Heusler FeCo2Ga by HISS (remark: doubtful) -> mean atomic volume 12.4 Å³/atom [lab value: volume = 11.80 Å³/atom (diffraction)]